| Crystal | Space group | Case | Theory | Remark | Result | measured |
|---|---|---|---|---|---|---|
| Ti2CSn MAX phase | - | +1.6% biaxial strain parallel to (0001) | PET-MAD-S 1.6 (machine-learned potential) | - | lowest optical phonon at the zone centre (negative if imaginary) 57.51 cm⁻¹ | - |
| PbCdNiFe | No. 99 | - | PBEsol | - | lattice constant a 3.174 Å; lattice constant c 6.490 Å; density 11.02 g/cm³; mean distance to the nearest neighbour 2.730 Å | - |
| Zn4S3Se | No. 156 | +1% biaxial strain parallel to (0001) | PET-OMAD-S (machine-learned potential) | - | volume 20.3 Å³ per atom | - |
| K2PdO2 | Immm | - | PBEsol | - | static dielectric constant 8.3 | - |
| MnNd2BaS5 | No. 140 | - | PBE | 4f levels left out | computed gap between filled and empty bands at the mesh's k-points, which can be wider than the band gap (0 if under 0.1 eV) 0.91 eV | - |
| CdLi2SiO4 | No. 12 | +2.4% biaxial strain parallel to (001) | PBE | - | volume 10.4 Å³ per atom | unstrained CdLi2SiO4 (Pnma): volume 11.11 Å³/atom (diffraction) |
| HgCd3S4 | No. 156 | - | revPBE+D3(BJ) | - | computed band gap 0.73 eV | - |
| Li4AgInPb2 | R-3m | - | TPSS | doubtful: it includes the strain energy of another functional's geometry | formation energy -0.22 eV per atom | - |
| tetragonal Nb4N3 | - | +3% equibiaxial strain in (001), other strain components zero | AM05 | - | density of states within about 0.2 eV of the Fermi level 0.433 states/eV per atom | - |
| alpha-quartz GeO2 | P3221 | - | PBE0 | - | computed band gap 6.09 eV | band gap 6.6 eV (hexagonal, quartz type) |
| GaInP2 | No. 156 | - | PBEsol | - | volume 23.1 Å³ per atom | - |
| TaSbO5 | No. 107 | - | CHGNet 0.3.0 (machine-learned potential) | without LO-TO splitting | highest zone-center phonon 941 cm⁻¹ | - |
| rutile HfO2 | No. 136 | - | PBE | - | volume 12.7 Å³ per atom | HfO2 (P21/c): volume 11.53 Å³/atom (diffraction) |
| MgAgZnPb | F-43m | - | LAK | - | density of states within about 0.2 eV of the Fermi level 0.436 states/eV per atom; mean Fermi velocity 11.01 10⁵ m/s | - |
| MoV2TaCN3 | No. 156 | -1.2% biaxial strain parallel to (0001) | PBEsol | doubtful: it includes the strain energy of another functional's geometry | energy relative to the unstrained cell -2.293 meV/atom | - |
| Fe3Sb4O6F6 | No. 217 | - | PBE+U | - | volume 15.7 Å³ per atom | - |